{"formula": "cubic perovskite YAlO3", "sg": "Pm-3m", "xc": "DFT (PBE)", "a-axis lattice constant [Å]": 3.713, "ρ [g cm⁻³]": 5.316, "average nearest-neighbor distance [Å]": 2.010, "shortest Al–X distance (X any atom) [Å]": 1.857, "observed": "YAlO3 (orthorhombic, Pnma): density = 5.35 g/cm³ (single crystal, undoped)"}
{"formula": "HfTi3O8", "sg": "Cmmm", "xc": "DFT (PBEsol)", "a-axis lattice constant [Å]": 6.551, "b lattice parameter [Å]": 6.592, "c [Å]": 6.026, "ρ [g cm⁻³]": 5.744, "average nearest-neighbor distance [Å]": 1.959, "minimum distance from Ti to its nearest neighbors [Å]": 1.938}
{"formula": "ScZn2Se3F", "sg": "P-6m2", "xc": "DFT (r2SCAN)", "a-axis lattice constant [Å]": 3.767, "c [Å]": 10.02, "ρ [g cm⁻³]": 5.820, "average nearest-neighbor distance [Å]": 2.507, "minimum distance from Se to its nearest neighbors [Å]": 2.634, "longest Se–X distance (X = first-shell neighbor) [Å]": 2.944}
{"formula": "NiPtCd₂Al₈", "sg": "#10", "case": "(001) in-plane biaxial strain of +0.75%", "xc": "DFT (PBEsol)", "a-axis lattice constant [Å]": 7.361, "b lattice parameter [Å]": 4.213, "c [Å]": 7.462, "ρ [g cm⁻³]": 5.286, "average nearest-neighbor distance [Å]": 2.475, "minimum distance from Pt to its nearest neighbors [Å]": 2.460}
{"formula": "Sn₂ZrTiO₆", "sg": "#25", "case": "uniaxial [001] strain of +2%", "xc": "DFT (PBE)", "a-axis lattice constant [Å]": 3.938, "b lattice parameter [Å]": 7.809, "c [Å]": 4.754, "ρ [g cm⁻³]": 5.367, "average nearest-neighbor distance [Å]": 2.003, "minimum distance from Ti to its nearest neighbors [Å]": 1.715}
{"formula": "Li₂Ni₂MnO₆", "sg": "#5", "xc": "PBE+U", "a-axis lattice constant [Å]": 12.79, "b lattice parameter [Å]": 2.921, "c [Å]": 5.889, "lattice parameter β (conventional cell) [°]": 105.8}
{"formula": "galena (PbS)", "sg": "Fm-3m", "xc": "DFT (PBE)", "a-axis lattice constant [Å]": 6.007, "ρ [g cm⁻³]": 7.330, "average nearest-neighbor distance [Å]": 3.004, "minimum distance from Pb to its nearest neighbors [Å]": 3.004, "longest Pb–X distance (X = first-shell neighbor) [Å]": 3.004, "observed": "a = 5.936 Å (galena), density = 7.596 g/cm³ (galena, calculated from lattice constants, X-ray cell)"}
{"formula": "CoB", "sg": "Pnma", "xc": "DFT (PBEsol)", "a-axis lattice constant [Å]": 5.078, "b lattice parameter [Å]": 3.050, "c [Å]": 3.884, "ρ [g cm⁻³]": 7.702, "average nearest-neighbor distance [Å]": 1.953, "observed": "a = 5.25, b = 3.042, c = 3.956 Å (powder X-ray diffraction, on the paper's own axes), density = 7.25 g/cm³ (single crystal, 291 K, specific gravity)"}
{"formula": "SnGeSi₁₄", "sg": "#111", "xc": "DFT (PBE)", "a-axis lattice constant [Å]": 5.557, "c [Å]": 11.11, "ρ [g cm⁻³]": 2.829, "average nearest-neighbor distance [Å]": 2.392}
{"formula": "Co₂Ni₂GeSi₃", "sg": "#6", "case": "(001) in-plane biaxial strain of +0.8%", "xc": "DFT (PBE)", "a-axis lattice constant [Å]": 5.313, "b lattice parameter [Å]": 3.242, "c [Å]": 5.807, "ρ [g cm⁻³]": 6.510, "average nearest-neighbor distance [Å]": 2.302, "minimum distance from Si to its nearest neighbors [Å]": 2.275}
{"formula": "MgZnSn₄O₁₀", "sg": "#38", "case": "(001) in-plane biaxial strain of +1%", "xc": "DFT (r2SCAN)", "a-axis lattice constant [Å]": 10.36, "b lattice parameter [Å]": 3.984, "c [Å]": 10.26, "ρ [g cm⁻³]": 5.681, "average nearest-neighbor distance [Å]": 2.017, "minimum distance from Zn to its nearest neighbors [Å]": 1.954}
{"formula": "h-boron nitride", "sg": "#194", "case": "at p = 4 GPa", "xc": "rev-vdW-DF2", "a-axis lattice constant [Å]": 2.501, "c [Å]": 6.083, "ρ [g cm⁻³]": 2.502, "average nearest-neighbor distance [Å]": 1.444, "minimum distance from B to its nearest neighbors [Å]": 1.444, "longest B–X distance (X = first-shell neighbor) [Å]": 1.444, "observed": "BN (hexagonal (h-BN), P63/mmc) at ambient pressure: a = 2.504, c = 6.661 Å; BN (hexagonal, P63/mmc) at ambient pressure: density = 2.2 g/cm³"}